formula & symmetry & system & functional & result & observed \\
\hline
tetragonal MgSeO$_4$ & I$\bar{4}$ & vanadium-on-selenium substitution, 1/8 substitution & r²SCANh & calculated largest E$_g$ near the Fermi energy 4.692 eV; calculated energy gap between occupied and unoccupied states 0.000 eV; total magnetic moment per cell 1 μ_B; largest local magnetic moment (spin contribution) 0.261 μ_B & - \\
hexagonal CsCdBr$_3$ & - & neutral Cd$_\text{i}$, supercell of 30 atoms & PBE0-1/3 & calculated largest E$_g$ near the Fermi energy 4.112 eV; calculated energy gap between occupied and unoccupied states 4.112 eV & undoped CsCdBr3 (P63/mmc): optical gap 4.1 eV (experimental value quoted from earlier work) \\
GaAlAsSb & P1 & neutral As vacancy (site 2 of 3), 36-atom cell & HSE06 & calculated largest E$_g$ near the Fermi energy 0.369 eV; calculated energy gap between occupied and unoccupied states 0.000 eV & - \\
γ-Mg$_2$SiO$_4$ & - & Ta$_\text{Mg}$, 1/8 substitution & PBEsol & calculated largest E$_g$ near the Fermi energy 3.444 eV; calculated energy gap between occupied and unoccupied states 0.000 eV & undoped Mg2SiO4 (forsterite, Pnma): band gap 8.7 eV (300 K, normal-incidence specular reflectance) \\